Crystal & Space group & System & Method & Remark & Result & measured \\
\hline
Si3N4 & I-43d & on the lattice of Ge3N4 & HSE06@PBE & - & theoretical band gap 3.77 eV & unstrained Si3N4 (amorphous): band gap = 5.0 eV (approximate value) \\
rhombohedral AlY3N4 & R-3m, rhombohedral & - & MACE-MPA-0 (machine-learned potential) & - & volume 13.2 Å³ per atom & - \\
tetragonal Ga2InN3 & I-4m2, tetragonal & uniaxial ε_[001] = +2%, ε_⊥ = 0 & PET-OMat-S (machine-learned potential) & without LO-TO splitting & top optical phonon 606 cm⁻¹ & - \\
rocksalt InN & - & - & r²SCAN+rVV10 & - & volume 12.5 Å³ per atom & InN (P63mc): volume = 15.39 Å³/atom (diffraction) \\
α-InCuSe2 & - & under 3 GPa & PBEsol & - & theoretical band gap 0.00 eV & InCuSe2 (chalcopyrite, I-42d) at ambient pressure: band gap = 1.02 eV \\
hexagonal Co3ScP2 & P6/mmm, hexagonal & - & PET-OMat-S (machine-learned potential) & - & shear modulus (Hill average) 87.52 GPa; Young's modulus (Hill average) 225.9 GPa; elastic constant C11 281.6 GPa; elastic constant C12 96.83 GPa; elastic constant C13 126.7 GPa; elastic constant C33 380.4 GPa & - \\
TaMoS2Se2 & P-6m2 & +3% biaxial strain in the (0001) plane & PBE+D3(BJ) & - & lattice constant a 3.383 Å; lattice constant c 12.24 Å; density 6.826 g/cm³; mean distance to the nearest neighbour 2.524 Å; shortest distance from Mo to its first shell of neighbours 2.460 Å; longest distance from Mo to its first shell of neighbours 2.460 Å & - \\
rocksalt SrSe & Fm-3m, cubic & - & LDA & - & mean electron mass 0.38 electron masses & - \\
W5S6Se4 & Cm & -1.6% biaxial strain in the (001) plane & r²SCAN+D3(BJ) & - & volume 18.6 Å³ per atom & - \\
tetragonal NiPdCoFe3 & P4mm, tetragonal & - & MACE-MPA-0 (machine-learned potential) & - & energy of formation 0.00 eV per atom & - \\
orthorhombic PdLi2P2O7 & Imma, orthorhombic & uniaxial ε_[100] = +2.25%, ε_⊥ = 0 & PBE & - & mean electron mass 3.61 electron masses & - \\
orthorhombic Co2NiSi6 & Immm, orthorhombic & - & PBE & - & density of states within about 0.2 eV of the Fermi level 0.245 states/eV per atom & - \\
monoclinic NiCo2PtB4 & Pm, monoclinic & -1.5% (100) biaxial strain, out-of-plane dimension fixed & r2SCAN & - & density of states within about 0.2 eV of the Fermi level 0.471 states/eV per atom; energy relative to the unstrained cell 7.716 meV/atom; mean in-plane stress, positive in tension -9.958 GPa & - \\
Mo4S5Se3 & Pm & -2.4% biaxial strain in the (001) plane & PBE+D3(BJ) & - & lattice constant a 5.395 Å; lattice constant b 3.119 Å; lattice constant c 12.52 Å; density 6.155 g/cm³; mean distance to the nearest neighbour 2.415 Å; shortest distance from S to its first shell of neighbours 2.380 Å & - \\
rhombohedral WLaP3 & R-3c, rhombohedral & - & PBEsol & - & energy of formation -0.54 eV per atom & - \\
Mo3WS5Se3 & P3m1 & +0.8% biaxial strain in the (0001) plane & MACE-MPA-0+D3(BJ) (machine-learned potential) & - & energy relative to the unstrained cell 2.093 meV/atom; mean in-plane stress, positive in tension 2.221 GPa & - \\
monoclinic Fe3Mn & C2/m, monoclinic & - & PET-OMat-S (machine-learned potential) & doubtful & energy of formation 0.08 eV per atom & - \\
Pr3CdC & Pm-3m & - & r2SCAN & - & volume 27.0 Å³ per atom & - \\
Li4Au2GaPb & R3m & - & PET-OMAD-S (machine-learned potential) & - & volume 16.2 Å³ per atom & - \\
tetragonal BiAuO2 & P4mm, tetragonal & keeping the AgBiO2 lattice & PBE+D3(BJ) & doubtful & mean distance from the Au site to its 4 nearest neighbours 2.315 Å & - \\
trigonal Zn2HgCd5Se8 & P3m1, trigonal & - & Stillinger-Weber (force field) & without LO-TO splitting & top optical phonon 314 cm⁻¹ & - \\
cubic AgF & Fm-3m, cubic & keeping the NaF lattice & PW91 & - & theoretical band gap 0.00 eV & unstrained AgF (phase not stated): band gap = 2.8 eV (single crystal, indirect) \\
orthorhombic HgCdPBr & Pmm2, orthorhombic & uniaxial ε_[010] = +1.5%, ε_⊥ = 0 & PBEsol & - & energy relative to the unstrained cell 1.965 meV/atom; uniaxial stress, positive in tension 1.558 GPa & - \\
In2PCl & P-6m2 & at 1 GPa & rev-vdW-DF2 & - & lattice constant a 4.151 Å; lattice constant c 17.11 Å; density 3.850 g/cm³; mean distance to the nearest neighbour 2.652 Å; mean distance from the Cl site to its 3 nearest neighbours 2.827 Å & - \\